First-principles data

Hf3 S2 Se2 Te2 (space group C2/m, no. 12), 2D sheet, 1L
functional: LDA
remark: doubtful
work function Φ: 5.12 eV

indium gallium aluminum arsenide InGaAlAs3, (11-20)-oriented slab, about 8 Å thick, orientation given in the ordered crystal's axes, with antimony in place of the outermost arsenic
functional: HSE06@PBE
calculated smallest direct gap: 2.022 eV

CaGa2 (space group P63/mmc), (10-10) surface, 7.7 Å film
functional: PBEsol
remark: doubtful
DOS within ~0.2 eV of EF: 0.729 states/eV per atom

C1 In1 N1 Zr1 (space group P4/mmm, no. 123), (110)-oriented surface, 9.3 Å slab
functional: PBE
surface energy per unit area: 0.76 J m-2

potassium sodium selenide KNa3Se2 (space group C2/m, no. 12)
functional: SevenNet-0 (machine-learned potential)
highest zone-center phonon frequency of the computed cell: 216.2 1/cm

vanadium titanium silicide VTiSi4 (space group C2/m, no. 12)
functional: revPBE
DOS within ~0.4 eV of EF: 0.445 states/eV per atom

Ge1 Si5 Sn2 (space group Amm2, no. 38)
functional: PET-OMat-S (machine-learned potential)
volume: 24.3 A^3/atom

Bi3 Ge1 Sb1 Te7 (space group P3m1, no. 156), neutral native Sb interstitial (Sb_i), 36 atoms/cell
functional: rVV10
calculated largest spacing between adjacent energy levels near the Fermi level: 0.266 eV
calculated energy of the lowest unoccupied state relative to the highest occupied state: 0.000 eV

Mo, (001) film, about 8 Å thick, with W for the outermost Mo
functional: PBEsol
work function Φ: 4.32 eV

Ge2 Se1 Sn4 Te5 (space group P3m1, no. 156), In-for-Sn substitution (In_Sn) (site 1 of 4), 1 in every 12 substituted
functional: PBEsol
remark: doubtful: it includes the strain energy of another functional's geometry
energy of substitution: 0.15 eV

cooperite (platinous sulfide), P-for-S substitution (P_S), biaxial ε∥ = -1% on (001), doping level 1/16
functional: PBE
remark: doubtful: it includes the strain energy of another functional's geometry
energy of substitution: 0.18 eV

Li8 S1 Se3 (space group Pm-3m, no. 221)
functional: WC
aggregate compressional wave velocity VP: 5.226 km s⁻¹
transverse sound velocity vt of the polycrystalline aggregate: 3.200 km s⁻¹
Debye temperature from elastic constants: 406.1 K

WSTe (space group R3m), sheet, 2 layers
functional: PBE+D3(BJ)
remark: doubtful
VBM depth below vacuum: 5.68 eV

tantalum tungsten molybdenum nitride TaWMoN3 (space group P3m1, no. 156)
functional: r²SCAN+rVV10
DOS within ~0.4 eV of EF: 0.457 states/eV per atom

intermetallic ZnPb (space group Pm-3m, no. 221), Ag-for-Zn substitution (Ag_Zn), 1 in every 16 substituted
functional: AM05
DOS within ~0.4 eV of EF: 0.437 states/eV per atom

Cd2 Hg1 Mg2 Se4 Te1 (space group C2, no. 5), (100)-oriented surface, 4.8 Å slab
functional: r2SCAN
VBM depth below vacuum: 5.91 eV

intermetallic Sc2In (space group P6_3/mmc, no. 194)
functional: PBE
cell parameter a: 5.048 Å
lattice parameter c: 6.280 Å
ρ_calc: 4.905 g/cc
mean nearest-neighbor separation: 2.990 Å
smallest interatomic separation: 2.915 Å
observed: a = 5.05, c = 6.3 Å (powder)

C1 Si3 (space group R3m, no. 160), (11-20)-oriented surface, 5.1 Å slab
functional: PBEsol
mean nearest-neighbor separation: 1.977 Å
slab thickness between the outermost nuclei: 4.491 Å
smallest interatomic separation: 1.806 Å

2H-tungsten(IV) telluride (space group P6_3/mmc, no. 194), 2D sheet, 1L
functional: rev-vdW-DF2
electron affinity χ: 3.78 eV

zirconium titanium nitride ZrTi2N3 (space group I4/mmm, no. 139), neutral Zr monovacancy (V_Zr), 30-atom simulation cell, with respect to the elemental phases
functional: AM05
remark: doubtful: it includes the strain energy of another functional's geometry
defect formation enthalpy ΔHf: 3.88 eV

InGa3Te4 (space group P3m1), under +2% of biaxial strain in the (0001) plane
functional: PBE+D3(BJ)
calculated energy of the lowest unoccupied state relative to the highest occupied state: 0.024 eV

Al2 As1 In1 P2 (space group P3m1, no. 156), Mg-for-In substitution (Mg_In), 1 in every 4 substituted
functional: PBEsol
cell parameter a: 3.983 Å
lattice parameter c: 9.916 Å
mean dopant–neighbour distance over the 4 closest atoms: 2.491 Å
relative change in mean atomic volume: -0.647 %

As3 Ga5 Sb2 (space group C2, no. 5), (100)-oriented surface, 9.4 Å slab
functional: PBE
mean nearest-neighbor separation: 2.559 Å
smallest interatomic separation: 2.478 Å

Cl4 I2 Li3 Na3 (space group P2/m, no. 10), (110)-oriented surface, 6.9 Å slab
functional: PBEsol
electron affinity χ: 2.05 eV